Calculated properties

Formula, Space group, Case, Theory, Remark, Result, lab value
lanthanum niobate, I41/a, -, DFT-r2SCAN, -, formation energy from the elements -3.44 eV/atom, -
Hf7Sr2O16, R-3, -, "r²SCAN+U ΔSCF, scaled to measurement", -, predicted lowest Ce³⁺ 4f → 5d excitation energy 3.30 eV, -
InNi4Tm, F-43m, -, DFT-r2SCAN, -, atomic volume 13.9 Å3/atom, volume 14.25 Å³/atom (diffraction)
monazite-type calcium sulfate, P21/c, -, DFT-r2SCAN, -, bulk modulus B 76 GPa, "CaSO4 (anhydrite, Cmcm): bulk modulus 54.38 GPa (298 K)"
TcSrP, P4/nmm, -, r²SCAN+rVV10, -, atomic volume 24.3 Å3/atom, -
V4La11O26, P-1, -, DFT-r2SCAN, -, formation energy from the elements -3.46 eV/atom, -
Co6Ra7O19, C2/m, -, "r²SCAN (on a learned potential's structures, which DFT didn't relax again where its forces were small, with any size correction from that potential's own relaxations)", here with no correction for the supercell's size, migration energy for vacancy-mediated O diffusion along the most favorable pathway 0.80 eV, -
La2BaSe4, I-42d, -, DFT-HSE06, -, theoretical minimum direct band gap 2.61 eV, -
Sn8Ge7IrF48, Fmmm, -, r²SCAN0, -, crystallographic density D_x 3.67 g/cc; formation energy ΔE_cp relative to the most competing phases 84 meV/atom, -
Au2BaO4, I41/a, -, DFT-r2SCAN, -, magnetic moment 0.00 μB per atom, -
sodium hydrogen cyanamide, Pbcm, -, DFT-HSE06, -, theoretical minimum direct band gap 5.65 eV, -
W3Al2GeSi3, C2, -, "r²SCAN, from the Fermi surface", -, average unscreened plasma frequency 2.83 eV, -
strontium orthotellurate, R-3, -, DFT-r2SCAN, -, magnetic moment 0.00 μB per atom, -
GaLiK2As2, Cmce, -, G0W0 with spin-orbit coupling, -, theoretical energy band gap 1.87 eV, -
AlV72Ge23N24, Fmm2, -, DFT-r2SCAN, -, crystallographic density D_x 6.69 g/cc; formation energy ΔE_cp relative to the most competing phases 22 meV/atom; atomization energy per atom 5.34 eV/atom; N(E_F) 0.61 per eV per atom, -
Al2Ca3As4, C2/c, carriers: holes, DFT-HSE06, -, smallest principal hole effective mass (HSE06) 0.16 m_e; largest eigenvalue of the HSE06 hole effective mass tensor 0.72 m_e; hole density-of-states effective mass (HSE06) 0.37 m_e; assured hole density-of-states effective mass (HSE06) 0.37 m_e; valence band complexity factor N_v*K* from HSE06 1.2; assured HSE06 complexity factor for holes 1.2, -
ordered ZnTe0.8Se0.2, P3m1, -, DFT-r2SCAN, -, theoretical energy band gap 1.04 eV, -
CdRh2Ge, Fm-3m, -, DFT-r2SCAN, -, bulk modulus B 181 GPa, -
InPd5As, P4/mmm, (100) surface plane, DFT-PBEsol, -, γ_surf 1.53 J m⁻², -
elpasolite ScNaCs2F6, -, -, r²SCAN+rVV10, -, theoretical energy band gap 7.68 eV, -
Mg2SnGeN4, Pc, -, DFT-r2SCAN, -, theoretical energy band gap 2.29 eV, -
VCdCuO4, Cmcm, (010) surface plane, DFT-r2SCAN, -, γ_surf 0.49 J m⁻², -
CuU8Sb8Te7, I4mm, -, r²SCAN+rVV10, -, largest local moment 2.68 μB; saturation magnetisation μ_0M_s 0.38 T; absolute spin polarisation at the Fermi level 70 %; energy by which FM order is favored over the best competing order 14 meV per magnetic atom, -
Pt2Rh5, C2/m, -, DFT-r2SCAN, -, shear modulus μ 140 GPa; Young's modulus 359 GPa, -